TaTe2 (space group P63/mmc), on the lattice of VTe2 | vdW-DF2 | computed bandgap 0.00 eV; vs experiment: unstrained TaTe2 (C2/m): band gap = 0 eV (metallic, no gap)
Nb2AuC (space group P63/mmc) | PET-OMAD-S (machine-learned potential) | lowest zone-center optical phonon frequency (negative if imaginary) 56.09 cm⁻¹
Ra4As3PH4 (space group R3m, rhombohedral) | PBEsol | bulk modulus B 30 GPa
NaLi5TePo2 (space group Imm2, orthorhombic) | r2SCAN | heat of formation -1.04 eV per atom
Ti2TaNbGe4As4 (space group I4mm, tetragonal) | r2SCAN | electronic density of states near the Fermi level (within about 0.4 eV) 0.278 states/eV per atom | highest Γ-point phonon frequency of the simulation cell 302.0 cm⁻¹ | TiNbGe2As2–TiTaGe2As2 mixing energy (P4mm endmembers as reference) -0.300 meV per atom
C49-titanium disilicide, uniaxial strain ∥ [001]: +4.5% | PET-OMat-S (machine-learned potential) | strain energy per atom 18.84 meV per atom | σ (uniaxial, tension positive) 9.384 GPa
barium strontium calcium oxide (BaSrCa3O5) (space group Cm, monoclinic) | PBEsol | effective mass of electrons 0.54 m_0
BiBr3 (space group C2/m), +0.5% biaxial strain in the (001) plane | r2SCAN+rVV10 | strain energy per atom 0.161 meV per atom | mean biaxial stress (tension positive) 0.148 GPa
Cs2SbO3F (space group I4mm, tetragonal) | PBEsol+D3 | C33 68.03 GPa | C44 8.60 GPa | ν_H 0.314 | polycrystalline longitudinal sound velocity 3.868 km/s | transverse wave speed c_T in a polycrystalline solid 2.014 km/s | Θ_D (elastic) 256.9 K
ytterbium manganese antimonide (YbMn2Sb2) (space group P-3m1, trigonal) | r2SCAN | magnetization M 0.00 μB/atom
Li2NbSbO6 (space group R-3, rhombohedral) | SevenNet-0 (machine-learned potential) | heat of formation -2.09 eV per atom
Y3AuNiCuAl3 (space group P-6, hexagonal) | optB86b-vdW | heat of formation -0.67 eV per atom
barium strontium calcium oxide (BaSr2CaO4) (space group Cmmm, orthorhombic) | MS2 | cell volume per atom 17.3 Å³/atom
wurtzite BeO (space group P63mc) | HSE06+BSE | ground-state direct-exciton binding energy 0.661 eV | energy of the first bright exciton 8.861 eV | refractive index n at 589 nm with electron-hole interaction 1.792; vs experiment: exciton binding energy = 175 meV, or 0.175 eV (wurtzite), refractive index = 1.724 (at 589 nm)
intermetallic CaZr2Pt3 (space group P4/mmm, tetragonal) | r2SCAN | cell volume per atom 20.1 Å³/atom
WTeSe4 (space group P2/m, monoclinic) | r2SCAN+rVV10 | electronic density of states near the Fermi level (within about 0.4 eV) 0.436 states/eV per atom | highest Γ-point phonon frequency of the simulation cell 229.3 cm⁻¹